KLiTe [P4/nmm] was studied in PBEsol, where its ΔE_f equals -1.1 eV per atom.

Within PW91, HfTi2SiS8 [Pmma] (2/2 SL) (remark: doubtful: it includes the strain energy of another functional's geometry) is found to have a ΔE_f of -1.1 eV per atom.

Within r2SCAN+D3(BJ), the titanium molybdenum selenide TiMoSe4 [P-6m2] is found to have a calculated band gap E_g of 0.0 eV.

NbTaLiKO6 [R3] (2/2 SL) was studied in PBEsol (remark: doubtful), where its direction-averaged hole mass m_h (harmonic mean) equals 1.873 m_e.

Within rev-vdW-DF2, a 2D form of indium gallium sulfide InGaS2 (bilayer, parallel stacking, S above a hollow site) (remark: doubtful) is found to have an electron affinity χ of 5.2 eV.

A 2D form of indium gallium telluride InGaTe2 was studied in PBE+D3(BJ), where its unit cell dimension a equals 4.187 Å, its avg. NN distance r_NN equals 2.697 Å and its vertical height h between the lowest and highest atoms equals 5.336 Å.

Within PBEsol, Al4P2AsSb [I-4] (remark: doubtful) is found to have an electron effective mass m* of 0.25 m_e.

CoMnAs2P2 [P2/m] (1/1 SL) was studied in LDA (VWN), where its magnetic moment per atom equals 0.1 Bohr magnetons per atom.

Within HSE06, a 2D form of BiSbSe3 (180°-twisted bilayer, Se-on-Se stacking) is found to have a calculated band gap E_g of 0.9 eV.

Within r2SCAN, intermetallic Li2Al3Ag3 [Pmmn] (2/2 SL) is found to have an average distance from Al to its 12 nearest neighbors of 2.805 Å.

Experimentally, ZnTe (P63mc) has a band gap of 2.3 eV (nanostructure, micro-photoluminescence of single nanowires at room temperature). Within HSE06@PBE, wurtzite ZnTe is found to have a calculated band gap E_g of 1.9 eV.

Within rSCAN, a 2D form of Ga2SeS (two monolayers stacked with a 180° twist, sulfur above selenium) (remark: doubtful) is found to have an electron affinity χ of 3.6 eV.